Computed values

CsNa2As4 (P4/mmm); r²SCAN; ρ_calc 4.56 g/cm3; E_compound − E_competing phases 278 meV per atom; cohesive energy per atom 2.29 eV atom⁻¹; DOS at E_F 0.29 per eV per atom
RhTiSbO6 (P42nm); r2SCAN+U; G-modulus 98 GPa; elastic modulus 256 GPa
GeSe (P63mc); HSEsol; net spin moment 0.00 μ_B/atom
ZnBe4Te5 (I-4m2); r²SCAN; net spin moment 0.00 μ_B/atom
Ag3Ge5As2P4 (I-42m); r2SCAN with the gap of HSE06, with independent particles; k (film, λ = 365 nm) 2.54; film refractive index at 365 nm 4.01
MgRh3Al2 (P4/mmm); r²SCAN; average volume per atom 13.7 Å^3/atom
β-GaAlO3, temperature: 300; r²SCAN; lattice thermal conductivity along [001] at 300 K obtained by solving the BTE with r2SCAN force constants 22.62 W/m·K
TiSiTe (P4/nmm); PBEsol; 300 K resistivity of 8-nm-wide square nanowires calculated with spin-orbit interaction 84.3 μΩ·cm
Ag4Ni2Te2O9 (Cm), temperature: 300; Boltzmann equation in PET-OMat, on a structure that the potential relaxed and DFT didn't; fractional contribution of the wave-like channel to κ_ph at T = 300 K from the BTE using a machine-learning potential (MLP) 32.19 %; four-phonon scattering fraction for heat-carrying phonons at 300 K (BTE, MLIP) 16.8 %; κ-weighted median phonon MFP (MLIP, BTE, 300 K) 2.9 nm; phonon thermal conductivity along a at 300 K from the BTE with MLIP force constants 1.25 W/m·K; lattice thermal conductivity along the b axis at 300 K from the Boltzmann transport equation with a machine-learning potential 1.12 W/m·K; c-axis lattice thermal conductivity at 300 K from the Boltzmann transport equation with a machine-learned potential 0.59 W/m·K
ScZr3MoTc7 (P3m1), spin-orbit: if heavy; r2SCAN with the coupling to phonons; γ (r2SCAN, with SOC correction if any) 65.81 mJ/(mol K²)
Pt3B2 (R-3c), (0001)-oriented surface; r²SCAN; surface formation energy 1.56 J/m^2
ZrSnO3 (R-3); HSE06+D3; net spin moment 0.00 μ_B/atom
Sr3Hg3Sb4 (I-43d), temperature: 300, bands: hse06, carriers: electrons, doping: 19; perturbation theory (r2SCAN); ε_∞ used in AMSET 25.1
Ca3SnI2 (P3112); r2SCAN+rVV10; formation enthalpy -1.25 eV atom⁻¹
CuScS2 (Pnma); r2SCANh; computed minimum vertical gap between the valence and conduction bands 2.30 eV; ρ_calc 3.94 g/cm3; E_compound − E_competing phases 11 meV per atom [experimental value: CuScS2 (P3m1): smallest direct gap 2.3 eV (optical absorption)]
TbFeO3 (R3c); HSE06, on the structure from r2SCAN+U; high-frequency relative permittivity 4.93 [experimental value: TbFeO3 (orthorhombic perovskite, Pnma): electronic permittivity 4.81 (single crystal, along c, 300 K, infrared reflectivity fit)]